When germanium (Ge) [P43212] (+1.5% biaxial strain parallel to (100)) is calculated with GGA-PBEsol, the median energy of the optical transitions is 1.941 eV, the energy relative to the unstrained cell is 3.794 meV/atom and the mean in-plane stress, positive in tension is 1.962 GPa.

We ran r²SCAN on AlB5N6 [P3m1] (-3.6% biaxial strain parallel to (10-10)) and found that its volume is 6 Å³/atom.

We ran r²SCAN on Mg2TiHg [P4/mmm] and found that its energy of formation is -0.1 eV/atom.

When InGaTa2O8 [Cm] is calculated with GGA-PBEsol, the volume is 13 Å³/atom.

We ran DFT-LDA on RuGaCl6 [R-3] and found that its density of states within about 0.2 eV of the Fermi level is 0.761 states/eV per atom, its spin polarisation near the Fermi level is -9.98 % and its largest spin moment on one atom is 0.154 μB.

When C2HCl5 [Pnma] (+2.4% [001] uniaxial strain, lateral dimensions fixed) is calculated with HSE06+D3(BJ), the mean electron mass is 1.79 m_e.

When CuZn2P2O8 [P-1] is calculated with HSE, the lattice constant a is 4.881 Å, the lattice constant b is 5.236 Å, the lattice constant c is 6.526 Å, the density is 4.361 g/cm³, the mean distance to the nearest neighbour is 1.629 Å and the shortest distance from O to its first shell of neighbours is 1.511 Å.

We ran MACE-MPA-0 (machine-learned potential) on ZrTiN2H2 [P4mm] and found that its energy of formation is -0.9 eV/atom.

When Hf6Co4Cu5Au [Amm2] (-2.4% uniaxial strain along [001]) is calculated with AM05, the density of states within about 0.4 eV of the Fermi level is 0.736 states/eV per atom.

When Zr2IClBr4 [Cm] (ordered, space group Cm, 33% unlike pairs) is calculated with HSE06+D3, the energy relative to the Amm2 order is 1.118 meV/atom.

When Ta2SnS4Se2 [P3m1] (+2.4% biaxial strain parallel to (0001)) is calculated with vdW-DF-cx, the density of states within about 0.2 eV of the Fermi level is 0.725 states/eV per atom.

We ran MS-PBEl on SrHOCl [P63mc] and found that its mean electron mass is 0.44 m_e.

When MgIn2SiTeSe3 [Cm] is calculated with PBEsol+SOC (remark: doubtful: it includes the strain energy of another functional's geometry), the energy of formation is -0.5 eV/atom.

We ran r²SCAN on AgCuCdSiTe4 [I-4] (-0.8% biaxial strain parallel to (001)) and found that its energy relative to the unstrained cell is 0.669 meV/atom and its mean in-plane stress, positive in tension is -0.442 GPa.

When Ba2CaB6O12 [R-3] is calculated with HSE, the volume is 13 Å³/atom. Experimentally, Ba2CaB6O12 (R-3) has a volume of 12.48 Å³/atom (diffraction).

When valentinite (antimony trioxide) (-2.25% uniaxial strain parallel to [001]) is calculated with GGA-PBEsol, the energy relative to the unstrained cell is 2.545 meV/atom and the uniaxial stress, positive in tension is -2.083 GPa.

We ran PET-OMAD-S (machine-learned potential) on Zr3SnSe2Te6 [P2/m] (remark: doubtful: it includes the strain energy of another functional's geometry) and found that its energy of formation is -0.8 eV/atom.

We ran r2SCAN+D3(BJ) on GaBr2I [C2/m] (under 6 GPa pressure) (remark: doubtful) and found that its mean electron mass is 1.03 m_e.

When Ge9Sn [I-4] is calculated with AM05, the density of states within about 0.2 eV of the Fermi level is 0.018 states/eV per atom.

When C3Si3N8 [P-6] is calculated with r²SCAN, the calculated smallest direct gap is 2.838 eV.

We ran GGA-PBEsol on CoRh3Bi4P4 [P1] (remark: doubtful: the average over energy may be far from the value at the Fermi level itself, and can even change the other way) and found that its density of states within about 0.4 eV of the Fermi level is 0.263 states/eV per atom.

We ran DFT-LDA on AgAl3 [P63/mmc] (remark: doubtful: it includes the strain energy of another functional's geometry) and found that its energy of formation is 0.1 eV/atom.

We ran GGA-PBEsol on ZnTiPt6 [P4/mmm] and found that its density of states within about 0.2 eV of the Fermi level is 0.651 states/eV per atom.

When ZrSn2S2Se4 [Cm] (under 2 GPa pressure) is calculated with HSE06+D3, the longest distance from S to its first shell of neighbours is 2.630 Å and the change in volume is -7.467 %.